DFT results

1. chromium gallium carbide MAX phase, under uniaxial strain of +1% in the [0001] direction: DFT-PBEsol V/N 11 Å^3/atom
2. InAlWO₆ (space group #163): DFT-r2SCAN V/N 11 Å^3/atom
3. HfCuIn (space group P-62m), +0.5% biaxial strain in the (0001) plane: PET-OMat-S (machine-learned potential) V/N 18 Å^3/atom
4. double perovskite Ba₂CuOsO₆, -4.5% (001) biaxial strain: SevenNet-l3i5 (machine-learned potential) V/N 14 Å^3/atom
5. Mn₆O (space group #162), under uniaxial strain of -0.75% in the [112̄0] direction: DFT-PBEsol V/N 10 Å^3/atom
6. V₈Pt (space group #139): DFT-HSE06 V/N 13 Å^3/atom
7. Ni₇AlGe₂ (space group #139), -0.75% (001) biaxial strain: DFT-PBEsol V/N 12 Å^3/atom
8. Y₆IrS₁₂ (space group #148): DFT-r2SCAN V/N 23 Å^3/atom
9. alpha-Mg2V2O7 (space group P21/c), -2% uniaxial strain along [010]: DFT-r2SCAN V/N 12 Å^3/atom; vs lab value: unstrained Mg2V2O7 (P21/c): volume = 11.74 Å³/atom (diffraction)
10. Pd₆CoAl₂ (space group #69): HSE12 (remark: not the ground state; doubtful) V/N 14 Å^3/atom
11. B20 cobalt monogermanide (space group #198), -2.4% (001) biaxial strain: vdW-DF2 V/N 14 Å^3/atom
12. Nb2AuC (space group P63/mmc), +3% biaxial strain in the (11-20) plane: DFT-r2SCAN V/N 15 Å^3/atom
13. AgCu₂PbSe₄ (space group #121): DFT-r2SCAN V/N 25 Å^3/atom
14. Ba₄MgO₅ (space group #87): DFT-HSE06 V/N 19 Å^3/atom
15. NbVPd₁₀ (space group #12): PET-OMat-S (machine-learned potential) V/N 15 Å^3/atom
16. ReRh₅Ni₂ (space group #139): DFT-r2SCAN V/N 13 Å^3/atom
17. cadmium(II) telluride (space group #181): DFT-PBEsol V/N 30 Å^3/atom; vs lab value: CdTe (F-43m): volume = 34.01 Å³/atom (diffraction)
18. Y₂TaP₃O (space group #71): DFT-PBEsol V/N 19 Å^3/atom
19. Pb₅Se₄Te (space group #71): DFT-PBEsol V/N 29 Å^3/atom
20. Be2Mg3Se2Te3 (space group R3m): SCAN+rVV10 V/N 26 Å^3/atom
21. Cu₂Ag₇ (space group #162), external pressure of 12 GPa: DFT-HSE06 V/N 15 Å^3/atom
22. ScAl2Ga2N5 (space group Imm2): DFT-PBEsol V/N 12 Å^3/atom
23. Co₂SiGe (space group #8), under uniaxial strain of -0.8% in the [001] direction: DFT-r2SCAN V/N 12 Å^3/atom
24. Fe₁₃Ge₃ (space group #221): MACE-MPA-0 (machine-learned potential) V/N 12 Å^3/atom
25. Rh2MnIn (space group P4/mmm), spins parallel: DFT-r2SCAN V/N 15 Å^3/atom
26. TiCdMg₂ (space group #123): DFT-PBEsol V/N 19 Å^3/atom
27. scheelite-type ScVO4 (space group I41/a): DFT-PBEsol V/N 10 Å^3/atom; vs lab value: ScVO4 (I41/amd): volume = 11.72 Å³/atom (diffraction)
28. Co₂B₃ (space group #194): DFT-r2SCAN V/N 8 Å^3/atom
29. DyAgCu₄ (space group #216), +1% (111) biaxial strain: PET-OMat-S (machine-learned potential) V/N 15 Å^3/atom
30. carbon disulphide (space group #205): r2SCAN+D3(BJ) V/N 26 Å^3/atom
31. NbCu₃ (space group #225): DFT-r2SCAN V/N 13 Å^3/atom
32. PbHgSeTe (space group P4mm): PET-OMat-S (machine-learned potential) V/N 31 Å^3/atom